As measured, unstrained Cr2Te3 (P-31c) has a volume of 24.27 Å³/atom (diffraction). We ran DFT (PBEsol) on Cr$_2$Te$_3$ [R$\bar{3}$, No. 148] (+2.4% uniaxial strain parallel to [0001]) and found that its mean atomic volume is 23.2 Å³/atom.
In experiments on TaVO5 (Pnma), the volume is 16.19 Å³/atom (diffraction). When TaVO$_5$ [Cmmm, No. 65] is calculated with DFT (PBEsol), the mean atomic volume is 17.1 Å³/atom.
When WMoN$_2$ [P$\bar{3}$m1, No. 164] is calculated with DFT (PBE), the mean atomic volume is 10.2 Å³/atom.
We ran DFT (r2SCAN) on Co$_3$Ni$_2$Si$_{10}$ [Immm, No. 71] (biaxially strained by +2% in the (001) plane) and found that its mean atomic volume is 12.9 Å³/atom.
We ran DFT (r2SCAN) on Au$_2$In [P6$_3$/mmc, No. 194] and found that its mean atomic volume is 19.1 Å³/atom.
When Ta$_2$NbC$_3$ [Immm, No. 71] (-2.4% uniaxial strain parallel to [100]) is calculated with MACE-MPA-0 (machine-learned potential), the mean atomic volume is 11.2 Å³/atom.
When Li2AgIn (F-43m) is measured, the volume is 17.74 Å³/atom (diffraction). When Li$_2$AgIn [Fm$\bar{3}$m, No. 225] is calculated with PET-OMAD-S (machine-learned potential), the mean atomic volume is 16.3 Å³/atom.
We ran DFT (r2SCAN) on Ta$_3$Ga$_2$ [P4/mbm, No. 127] and found that its mean atomic volume is 16.5 Å³/atom.
When NiPtCuAl [F$\bar{4}$3m, No. 216] is calculated with DFT (PBE), the mean atomic volume is 13.1 Å³/atom.
In experiments on MnTe (P63/mmc), the volume is 25.25 Å³/atom (diffraction). We ran SevenNet-0 (machine-learned potential) on MnTe [R-3m] and found that its mean atomic volume is 23.9 Å³/atom.
Measurements on Al (Fm-3m) at ambient pressure find a volume of 16.41 Å³/atom (diffraction). We ran DFT (PBEsol) on Al (at a pressure of 8 GPa) and found that its mean atomic volume is 14.9 Å³/atom.
When ZrTaMn [Imma, No. 74] (biaxially strained by -2% in the (010) plane) is calculated with PET-OMAD-S (machine-learned potential), the mean atomic volume is 16.3 Å³/atom.